Simulation summary

TiRhPdSn (F-43m), at 15 GPa by PET-OMat-S (machine-learned potential) => volume per atom 15.2 A^3/atom
tetragonal Li₂NbSe₂ (P-4m2, tetragonal) by rSCAN => volume per atom 20.5 A^3/atom
trigonal copper aluminium ditelluride (CuAlTe₂) (P3m1, trigonal), -3% (0001) biaxial strain by PBEsol => volume per atom 25.9 A^3/atom
orthorhombic CoSnH₃ (Cmcm, orthorhombic) by PBE+D3(BJ) => volume per atom 10.0 A^3/atom
Tl2Ga2SbBi3 (Pm) by PBEsol => volume per atom 27.8 A^3/atom
monoclinic CdMnPI (Cm, monoclinic), -2% (001) biaxial strain by LDA => volume per atom 22.8 A^3/atom
orthorhombic Ti₂TaMoSi₄ (Pmm2, orthorhombic) by LDA => volume per atom 14.5 A^3/atom
tetragonal lead hafnium oxide (PbHfO₃) (P4mm, tetragonal), under 4 GPa by PET-OMat-S (machine-learned potential) => volume per atom 14.1 A^3/atom [expt.: PbHfO3 (Pbam) at ambient pressure: volume 14.10 Å³/atom (100 K, diffraction)]